1. Y2TiLi6 (No. 191): HISS calculated Eg 0.0 eV
2. CuCNS (No. 186), -4.5% uniaxial strain along [11-20], other dimensions held: r²SCAN calculated Eg 2.0 eV [measured: unstrained CuCNS (P63mc): band gap = 3.6 eV]
3. Ti3STe5 (No. 156), +1% biaxial strain in the (0001) plane: HSE06+D3(BJ) calculated Eg 0.0 eV
4. InPSTe2 (No. 44): DFT-LDA calculated Eg 0.0 eV
5. Zr2Ti2MoC4 (Cm), -3% biaxial strain in the (001) plane: r²SCAN calculated Eg 0.0 eV
6. Ti5In4Ge (No. 123): DFT-LDA calculated Eg 0.0 eV
7. Ni3AgSn2Sb (No. 8), +1.5% biaxial strain in the (100) plane: HISS calculated Eg 0.0 eV
8. BaAu4Sb2 (No. 166): HSE calculated Eg 0.0 eV
9. C10H14O4Pt (No. 2): HSE06+D3 calculated Eg 3.6 eV
10. MnMoFe2As4 (No. 6): PBEsol+DMFT calculated Eg 0.0 eV
11. PbSnZnSe3 (No. 107): HSEsol+SOC calculated Eg 0.0 eV
12. Y2SnTe4 (No. 2), P-1 order: HSE calculated Eg 1.2 eV
13. Ag4Cd2SiGeS8 (No. 6), +1% biaxial strain in the (001) plane: Hartree-Fock calculated Eg 8.7 eV
14. Zn3CdHgSeTe4 (No. 6), +3% uniaxial strain along [010]: revTPSS (remark: doubtful: the gap is so narrow that the bands may be crossed or inverted) calculated Eg 0.1 eV
15. C7H8As2O2 (No. 9): HSEsol calculated Eg 1.5 eV
16. Nb6W (R-3): MS2 calculated Eg 0.0 eV